Calculations on trigonal PdTe₂ [P-3m1, no. 164] (under uniaxial strain of +1% in the [11-20] direction) with PBEsol yield a volume per atom of 24 Å³/atom. In experiments on unstrained PdTe2 (P-3m1), the volume is 23.90 Å³/atom (113 K, diffraction).

With r²SCAN, we obtain for trigonal ZnHg₂SeTe₂ [P3m1, no. 156] a volume per atom of 31 Å³/atom.

Calculations on tetragonal Ta₃VRh₄ [I4/mmm, no. 139] with PBEsol (remark: without LO-TO splitting) yield a highest phonon wavenumber at q = 0 (without LO–TO splitting) of 236 cm-1.

With HSE06, we obtain for LaAuGa6 [P4/mmm] (-2% biaxial strain in the (100) plane) a minimum optical phonon frequency ω_min at the Γ point (imaginary modes negative) of 42.63 cm-1.

Calculations on orthorhombic AuNCO [Cmcm, no. 63] (using the AgNCO cell parameters) with PBEsol+D3(BJ) yield a calculated minimum direct band gap of 1.055 eV.

Calculations on trigonal Zr₃C₂ [P-3m1, no. 164] (-1.5% (11-20) biaxial strain) with PBEsol yield a calculated band gap of 0.0 eV.

With PBEsol, we obtain for rhombohedral ordered Sc₀.₂₅In₀.₅Ga₀.₂₅N [R3m, no. 160] a volume per atom of 11 Å³/atom.

With SOGGA, we obtain for cubic HfCu₃S₄ [P-43m, no. 215] a volume per atom of 20 Å³/atom.